DFT results

optB88-vdW gives a sheet of SnPtS4 a computed minimum direct band gap of 1.780 eV.
MACE-MPA-0 (machine-learned potential) predicts that Mg2PCl (space group R3m) has a min. optical phonon freq. at Γ (imag. as negative) of 53.92 cm⁻¹.
DFT-PBE predicts that Ba3SiO (space group Pm-3m, No. 221) has a heat of formation of -1.14 eV per atom.
HSE06@PBE predicts that Sn4S2SeTe (space group Pm, No. 6) (-1% biaxial strain in the (001) plane) has a computed electronic band gap of 0.60 eV.
GFN1-xTB (tight binding) gives rock salt titanium mononitride (space group Fm-3m, No. 225) (-2% uniaxial strain along [001]) (remark: without LO-TO splitting) a highest Γ-point phonon frequency of 342 cm⁻¹.
DFT-PBE gives Zn2PbSn (space group Pm, No. 6) (-2% biaxial strain in the (001) plane) a mean atomic volume of 22.5 Å³ per atom.
PET-OMAD-S (machine-learned potential) predicts that ScGa4AlN6 (space group P3m1, No. 156) has a C44 of 57.31 GPa, a ν (Hill average) of 0.302, a longitudinal sound velocity vl (polycrystalline) of 7.358 km s⁻¹, a vt (polycrystal) of 3.922 km s⁻¹ and a Debye temperature from elastic constants of 575.0 K.
HSE06@PBE gives low quartz (silicon dioxide) (+3.6% biaxial strain in the (0001) plane) a computed electronic band gap of 7.45 eV. In experiments on unstrained SiO2 (α-quartz, P3121), the band gap is 8.9 eV.
rev-vdW-DF2 gives Ge2BiSb3Te8 (space group Pm, No. 6) (-2.4% biaxial strain in the (001) plane) a mean atomic volume of 30.8 Å³ per atom.
MACE-MPA-0 (machine-learned potential) predicts that Ti3W3Ir2 (space group Pmm2, No. 25) (-2.4% biaxial strain in the (001) plane) has a mean atomic volume of 15.0 Å³ per atom.
DFT-r2SCAN gives Nb2TiVO8 (space group Cm) (-1.6% biaxial strain in the (001) plane) a mean density of states in a window of roughly ±0.4 eV centred on EF of 0.210 states/eV per atom, a spin polarisation of the electronic states near the Fermi level of 51.63 % and a highest spin magnetic moment among all atomic sites of 1.327 Bohr magnetons.
PET-OMat-S (machine-learned potential) gives molybdenum dioxide (MoO2) (space group I4/m, No. 87) a mean atomic volume of 15.0 Å³ per atom. Experimentally, MoO2 (P21/c) has a volume of 10.96 Å³/atom (diffraction).